L10 NiPt [P4/mmm], (1 1 0) slab, film thickness 15.4 Å by DFT-LDA → net magnetic moment μ 0.5 μB/atom
orthorhombic HfTi3CN [Amm2], neutral C(N) center, supercell size: 24 atoms by DFT (PBEsol) → D(E) averaged from about 0.4 eV below to about 0.4 eV above E_F 0.584 states/eV per atom
monoclinic SbSeI [P2_1/c] by rev-vdW-DF2 → calculated width of the largest electronic gap close to E_F 1.248 eV, calculated HOMO-LUMO energy gap ΔE_HL 1.248 eV; vs measured: SbSeI (Pnma): band gap = 1.7 eV (single crystal, indirect)
monoclinic W2Mo5 [C2/m], (0 0 1) slab, film thickness 15.7 Å by DFT (PBE) → work function φ 3.8 eV
orthorhombic NiSn [Pnma], (1 0 0) slab, film thickness 8.8 Å by DFT (PBEsol) → γ_surf 1.4 J m-2
monoclinic InGaAlP3 [Cm], (0 1 0) slab, film thickness 8.0 Å by DFT (PBE) → average nearest-neighbour interatomic distance 2.389 Å, film thickness (nucleus to nucleus) 6.532 Å, minimum distance between any two atoms 2.339 Å
cubic Cs2YAgF6 [Fm-3m], (1 1 0) slab, film thickness 13.3 Å by rev-vdW-DF2 → EA 3.5 eV
rhombohedral ZnSiN2 [R-3m], (11-20) slab, film thickness 7.1 Å by DFT (PBEsol) → average nearest-neighbour interatomic distance 1.900 Å, film thickness (nucleus to nucleus) 5.780 Å, minimum distance between any two atoms 1.809 Å
t-HfO2, (1 0 0) slab, film thickness 7.1 Å by HSE03 → EA 1.5 eV; vs measured: HfO2 (phase not stated): electron affinity = 2.7 eV
W2MoS6, sheet by DFT (PBE) → EA 4.1 eV
H2CrO2 [Cmc21] by r2SCAN+rVV10 (remark: not the ground state) → largest local magnetic moment (spin contribution) 3.030 Bohr magnetons
rhombohedral Lu2ScAlO6 [R3] by DFT (PBEsol) → mean electronic dielectric constant ε_∞ 4.349, zero-frequency electronic refractive index (directional average) 2.085, birefringence n_∥ − n_⊥ relative to the optic axis -0.072
rhombohedral InPbTe2 [R-3m], Sb(In) center, site fraction 1/7 by r2SCAN meta-GGA (remark: doubtful: it includes the strain energy of another functional's geometry) → substitution energy 0.8 eV
monoclinic Li3Zn2SbO6 [C2/m], (0 1 0) slab, film thickness 13.7 Å by DFT (PBE) → calculated minimum direct band gap 2.293 eV
stishovite (SiO2) [P42/mnm] by DFT (PBE) → mean atomic volume 8 Å3/atom; vs measured: volume = 7.77 Å³/atom (diffraction)
Al2O3, (100) film, about 12 Å thick, with In for the outermost Al by DFT (PBE) → average nearest-neighbour interatomic distance 1.815 Å, thickness d from the bottommost to the topmost atom 10.28 Å, substituent–host NN distance in the slab 2.084 Å
HfSn, (11-20) film, about 8 Å thick, with Be for the outermost Hf by DFT (PBEsol) → average nearest-neighbour interatomic distance 2.796 Å, thickness d from the bottommost to the topmost atom 6.247 Å, substituent–host NN distance in the slab 2.536 Å
TiW [Cmmm], (010) surface, 13.7 Å film by DFT (PBEsol) (remark: doubtful: it includes the strain energy of another functional's geometry) → γ_surf 2.7 J m-2
zircon-type BNbO4, (1 1 0) slab, film thickness 8.9 Å by PW91 → EA 5.3 eV
Ti2SiGe [C2/m] by PET-MAD-S 1.6 (machine-learned potential) → lowest optical phonon frequency at Γ (imaginary shown as negative) 63.90 cm⁻¹
rhombohedral MgHgS2 [R3m], biaxially strained by +1.5% in the (0001) plane ({111} in cubic notation) by HSE06@PBE → calculated width of the largest electronic gap close to E_F 1.639 eV, calculated HOMO-LUMO energy gap ΔE_HL 1.639 eV
trigonal NbSi3C4 [P3m1], Y(Nb) center, site fraction 1/4 by r2SCAN+rVV10 → D(E) averaged from about 0.4 eV below to about 0.4 eV above E_F 0.184 states/eV per atom
monoclinic MoSeTe [Cm] by DFT-LDA (remark: doubtful: it includes the strain energy of another functional's geometry) → heat of formation -0.5 eV per atom
HfGe2SiO8 [Cmmm], neutral O vacancy (next to 1 Ge, 1 Hf and 1 Si), 24-atom cell, from the pure elements by DFT (PBEsol) → formation energy E_f 4.6 eV
monoclinic Mg2Zn2STe3 [Cm] by PBE0@PBE → calculated electronic band gap 2.6 eV
TaMoSe4 [Cm] by PBE+D3(BJ) → mean atomic volume 20 Å3/atom
TiO, (11-20) thin film, with a thickness of about 8 Å by MS2 → D(E) averaged from about 0.2 eV below to about 0.2 eV above E_F 0.691 states/eV per atom
wurtzite InSb [P6_3mc], (11-20) slab, film thickness 7.0 Å by DFT (PBE) → ionization potential (IP) 4.9 eV; vs measured: InSb (F-43m): ionisation energy = 4.8 eV (sum of gap and electron affinity)
orthorhombic Ti2WMoSi4 [Pmm2], neutral W(Ti) center (next to 4 Mo, 6 Si and 2 Ti), 32 atoms per supercell, pure elements as reference by DFT (PBE) (remark: doubtful: it includes the strain energy of another functional's geometry) → formation energy E_f 1.2 eV
orthorhombic Ba2BiSbO4Cl2 [Amm2] by DFT (PBE) → a-axis lattice constant 5.686 Å, b 5.933 Å, unit-cell parameter c 13.25 Å
MoPt2-type VPt2, (0 1 0) slab, film thickness 9.5 Å by DFT (PBE) → γ_surf 2.7 J m-2
hexagonal ZrMoN2 [P-6], Pb(Zr) center (3-fold site), dopant: Pb, 11.1% by r2SCAN meta-GGA → a-axis lattice constant 5.302 Å, unit-cell parameter c 5.831 Å, avg. dopant–NN distance (3 neighbors) 2.357 Å, volume change per atom 1.442 %